First-principles data

When In substituting for Zn (InZn) (next to 2 Cu, 4 Ir and 6 Zn) in Ir₂CuZn₅ (I4/mmm) (1 in 20) is calculated with r2SCAN, the lattice constant a is 5.375 Å, the lattice constant c is 7.498 Å, the mean distance from the doped site to its 12 nearest neighbours is 2.737 Å and the change in volume per atom is 1.851 %.

We ran r2SCAN on Pd₃Te₄ (C2/m) and found that its lattice constant a is 13.22 Å, its lattice constant b is 4.180 Å and its lattice constant c is 7.007 Å.

We ran r2SCAN on Sb substituting for Se (SbSe) (next to 3 Cd and 1 Zn) in Cd₂HgZn₂Se₅ (R3m) (1 in 20) and found that its lattice constant a is 4.195 Å, its lattice constant c is 52.55 Å, its mean distance from the doped site to its 4 nearest neighbours is 2.694 Å and its change in volume per atom is 0.932 %.

We ran r2SCAN on La substituting for Sc (12-fold site) in Sc3AsTe (P21/m) (1 in 18) and found that its lattice constant a is 6.489 Å, its lattice constant b is 4.007 Å, its lattice constant c is 8.969 Å, its mean distance from the doped site to its 12 nearest neighbours is 3.398 Å and its change in volume per atom is 2.507 %.

We ran r2SCAN on Sn substituting for Al in Co2AlSi2 (P-3m1) (1 in 9) and found that its lattice constant a is 3.922 Å, its lattice constant c is 4.586 Å, its mean distance from the doped site to its 6 nearest neighbours is 2.442 Å and its change in volume per atom is 1.517 %.

We ran r2SCAN on CoOsF₆ (R3̄) and found that its lattice constant a is 5.041 Å and its lattice constant c is 13.76 Å.

We ran PBEsol on PtGeS (Pca2₁) and found that its lattice constant a is 5.860 Å, its lattice constant b is 5.891 Å, its lattice constant c is 5.835 Å, its density is 9.883 g/cm³, its mean distance to the nearest neighbour is 2.372 Å and its shortest distance between two atoms is 2.338 Å.

When Ni substituting for Rh in Rh2Pd (I4/mmm) (1 in 18) is calculated with r2SCAN (remark: doubtful: the cells may be in different spin or electronic states, so their differences needn't come from the stated change), the lattice constant a is 2.709 Å, the lattice constant c is 11.53 Å, the mean distance from the doped site to its 12 nearest neighbours is 2.678 Å and the change in volume per atom is -0.223 %.

When CoPt₃Cu₄ (C2) is calculated with r2SCAN, the lattice constant a is 5.341 Å, the lattice constant b is 14.69 Å, the lattice constant c is 3.705 Å, the density is 14.25 g/cm³, the mean distance to the nearest neighbour is 2.579 Å and the mean distance from Cu to its 12 nearest neighbours is 2.646 Å.

When Cu₂CdGeSTe₃ (Cm) is calculated with HSE06, the lattice constant a is 8.494 Å, the lattice constant b is 8.570 Å, the lattice constant c is 7.137 Å, the density is 5.702 g/cm³, the mean distance to the nearest neighbour is 2.452 Å and the β of the conventional cell is 125.4 °.

When Y4PSe2S (P2/m) is calculated with r2SCAN, the lattice constant a is 6.916 Å, the lattice constant b is 3.997 Å and the lattice constant c is 7.051 Å.

When Ba substituting for Sr in infinite-layer SrCuO2 (P4/mmm) (1 in 8) is calculated with r2SCAN, the lattice constant a is 3.915 Å, the lattice constant c is 3.499 Å, the mean distance from the doped site to its 8 nearest neighbours is 2.701 Å and the change in volume per atom is 1.925 %.

When Ge substituting for P (GeP) (site 2 of 3) in In₇P₃AsSb₃ (Cm) (1 in 9) is calculated with r2SCAN, the lattice constant a is 7.598 Å, the lattice constant b is 4.387 Å, the lattice constant c is 25.46 Å, the mean distance from the doped site to its 4 nearest neighbours is 2.630 Å and the change in volume per atom is 0.359 %.

We ran r2SCAN on Ga6N5P (R3) and found that its lattice constant a is 5.705 Å and its lattice constant c is 16.14 Å.

We ran HSE06 on NaLuS₂ (R3̄m) and found that its lattice constant a is 3.900 Å, its lattice constant c is 19.92 Å, its density is 4.975 g/cm³, its mean distance to the nearest neighbour is 2.750 Å and its mean distance from S to its 6 nearest neighbours is 2.801 Å. Experimentally, it has a = 3.891, c = 19.85 Å (300 K, diffraction).

We ran r2SCAN on Pt substituting for Co (Pt_Co) (next to 8 Si) in VCo₃Si₅ (I4̄m2) (1 in 12) and found that its lattice constant a is 3.780 Å, its lattice constant c is 16.37 Å, its mean distance from the doped site to its 8 nearest neighbours is 2.477 Å and its change in volume per atom is 1.932 %.

We ran HSE06 on Ca substituting for Ti in LiNbO3-type MgTiO3 (R3c) (1 in 8) and found that its lattice constant a is 5.107 Å, its lattice constant c is 13.99 Å, its mean distance from the doped site to its 3 nearest neighbours is 2.230 Å and its change in volume per atom is 3.898 %.

When Al substituting for Mg (AlMg) in MgZrO₃ (R3̄) (1 in 8) is calculated with r2SCAN, the lattice constant a is 5.324 Å, the lattice constant c is 13.91 Å, the mean distance from the doped site to its 6 nearest neighbours is 1.976 Å and the change in volume per atom is -1.907 %.

When PbCd₄Te₅ (Imm2) is calculated with HSE06, the lattice constant a is 4.674 Å, the lattice constant b is 24.16 Å, the lattice constant c is 6.668 Å, the density is 5.711 g/cm³, the mean distance to the nearest neighbour is 2.870 Å and the shortest distance between two atoms is 2.836 Å.

We ran r2SCAN on SrCaTi2O6 (I-42m) and found that its lattice constant a is 5.442 Å and its lattice constant c is 7.842 Å.

When Si substituting for In (SiIn) (site 2 of 2) in In₂Al₃BAs₆ (Cm) (1 in 6) is calculated with r2SCAN, the lattice constant a is 13.25 Å, the lattice constant b is 4.006 Å, the lattice constant c is 11.31 Å, the mean distance from the doped site to its 4 nearest neighbours is 2.397 Å and the change in volume per atom is -1.681 %.

When tetragonal YSi₂ is calculated with r2SCAN, the lattice constant a is 3.990 Å and the lattice constant c is 14.46 Å. Experimentally, it has a = 4.04, c = 13.42 Å (alpha-ThSi2 type).

We ran r2SCAN on H substituting for O (HO) (4-fold site) in hexagonal La₂O₃ (1 in 27) and found that its lattice constant a is 3.938 Å, its lattice constant c is 6.116 Å, its mean distance from the doped site to its 4 nearest neighbours is 2.446 Å and its change in volume per atom is -0.049 %.

When As substituting for C in Sn2Si5C (Pm) (1 in 4) is calculated with r2SCAN, the lattice constant a is 6.690 Å, the lattice constant b is 3.961 Å, the lattice constant c is 6.838 Å, the mean distance from the doped site to its 4 nearest neighbours is 2.654 Å and the change in volume per atom is 4.045 %.

When Pt substituting for Co in Y3Fe7Co2 (C2/m) (1 in 6) is calculated with PBEsol, the lattice constant a is 8.592 Å, the lattice constant b is 4.961 Å, the lattice constant c is 8.631 Å, the mean distance from the doped site to its 6 nearest neighbours is 2.524 Å and the change in volume per atom is 1.194 %.

We ran r2SCAN+D3(BJ) on Sn substituting for Bi (SnBi) (site 1 of 3) in Bi₃SbSe₃Te₃ (Cm) (1 in 12) and found that its lattice constant a is 7.314 Å, its lattice constant b is 4.230 Å, its lattice constant c is 20.22 Å, its mean distance from the doped site to its 6 nearest neighbours is 3.028 Å and its change in volume per atom is -1.046 %.

We ran r2SCAN on Ni substituting for Mn (NiMn) in Ti₃MnFe₂ (P4/mmm) (1 in 4) and found that its lattice constant a is 2.946 Å, its lattice constant c is 8.839 Å, its mean distance from the doped site to its 8 nearest neighbours is 2.577 Å and its change in volume per atom is -1.049 %.

We ran HSE06 on S substituting for O (SO) (site 1 of 2) in orthorhombic SrHfO₃ (Pnma) (1 in 24) and found that its lattice constant a is 5.784 Å, its lattice constant b is 8.422 Å, its lattice constant c is 5.773 Å, its mean distance from the doped site to its 2 nearest neighbours is 2.431 Å and its change in volume per atom is 3.012 %.

We ran r2SCAN on ZrCoGe (Pnma) and found that its lattice constant a is 6.543 Å, its lattice constant b is 3.924 Å, its lattice constant c is 7.171 Å, its density is 8.038 g/cm³, its mean distance to the nearest neighbour is 2.502 Å and its shortest distance between two atoms is 2.388 Å.

When Fe substituting for Rh (FeRh) in skutterudite RhP₃ (1 in 8) is calculated with r2SCAN, the lattice constant a is 7.984 Å, the mean distance from the doped site to its 6 nearest neighbours is 2.243 Å and the change in volume per atom is -1.586 %.

When Pb substituting for vanadium (Pb_V) in ilmenite-type CuVO₃ (R3̄) (1 in 8) is calculated with r2SCAN, the lattice constant a is 5.019 Å, the lattice constant c is 14.02 Å, the mean distance from the doped site to its 3 nearest neighbours is 2.109 Å and the change in volume per atom is 3.390 %.

We ran r2SCAN on Pb substituting for In (site 1 of 2) in InAlP2 (Aem2) (1 in 8) and found that its lattice constant a is 8.108 Å, its lattice constant b is 8.053 Å, its lattice constant c is 11.38 Å, its mean distance from the doped site to its 4 nearest neighbours is 2.694 Å and its change in volume per atom is 1.233 %.